crystal, space group, system, method, remark, result, expt.
Li2O6TaV, "C2/m, No. 12", fixed Li2TaNbO6 cell, r²SCAN0, -, computed band gap 4.1 eV, -
HfZr3O8, Pmmm, at 3 GPa, r2SCAN, doubtful, hole mass (harmonic mean over directions) 0.708 m_e, -
Ag3In2Sn, "P4/mmm, No. 123", +2.25% [100] uniaxial strain, LDA, -, volume 20 Å³/atom, -
ordered Sn0.375Si0.125Ge0.5, "P-43m, No. 215", -0.8% biaxial strain parallel to (001), PBE, -, density 5.103 g/cm³; mean distance to the nearest neighbour 2.547 Å; shortest distance from Si to its first shell of neighbours 2.480 Å; longest distance from Si to its first shell of neighbours 2.480 Å; strain normal to the (001) plane 0.671 %, -
cubic BaFeO3, -, -, HSE06, -, largest spin moment on one atom 3.767 μB, -
NaNbO2S, P4/mmm, at 10 GPa, SevenNet-0 (machine-learned potential), -, volume 15 Å³/atom, -
ordered Hf0.25Ti0.75O2, "Fmm2, No. 42", under 3 GPa, PET-OMat-S+D3(BJ) (machine-learned potential), -, volume 26 Å³/atom, -
TiO2 (titanium dioxide), "P3221, No. 154", -, PBE, -, volume 20 Å³/atom, TiO2 (P42/mnm): volume 10.41 Å³/atom (diffraction)
MoS4V, "P-3m1, No. 164", +1% axial strain along [1-100] at fixed cross-section, PBE, -, density of states within about 0.4 eV of the Fermi level 0.290 states/eV per atom; spin polarisation near the Fermi level -17.65 %; largest spin moment on one atom 0.635 μB, -
MgZr3, "Pm-3m, No. 221", -, EAM (force field), -, longitudinal speed of sound in a polycrystal 5.229 km/s; transverse speed of sound in a polycrystal 2.444 km/s; elastic Debye temperature 290.1 K, -
C2O3Zr5, "R-3m, No. 166", -, MACE-MPA-0 (machine-learned potential), -, elastic constant C44 79.48 GPa; Poisson's ratio (Hill average) 0.331; longitudinal speed of sound in a polycrystal 7.007 km/s; transverse speed of sound in a polycrystal 3.525 km/s; elastic Debye temperature 504.0 K, -
Bi12LaOs4, "Im-3, No. 204", -, PET-MAD-S 1.6 (machine-learned potential), -, lowest optical phonon at the zone centre (negative if imaginary) -25.27 cm⁻¹, -
GeLiO5Ta, "C2/c, No. 15", +2.4% [010] uniaxial strain, HSE06@PBE, -, computed smallest direct gap 5.794 eV, -
CaMgSi, P4/nmm, -, PBEsol, -, density of states within about 0.2 eV of the Fermi level 0.127 states/eV per atom; shear modulus (Hill average) 36.85 GPa; Young's modulus (Hill average) 89.17 GPa; elastic constant C11 104.3 GPa; elastic constant C12 16.83 GPa; elastic constant C13 31.46 GPa, -
α-tantalum hemicarbide, "P-3m1, No. 164", "biaxially strained by +2.4% in the (0001) plane, cell otherwise fixed", LDA, without LO-TO splitting, highest zone-center phonon 641 cm-1, -
Ag2HfMoF12, Cmmm, at 1.5 GPa, rev-vdW-DF2, -, lattice constant a 7.169 Å; mean distance to the nearest neighbour 1.968 Å; shortest distance from Ag to its first shell of neighbours 2.253 Å; longest distance from Ag to its first shell of neighbours 2.253 Å, -